When osbornite (TiN) is calculated with RPBE, the volume per atom is 10 Å³/atom. In experiments on it, the volume is 9.51 Å³/atom (diffraction).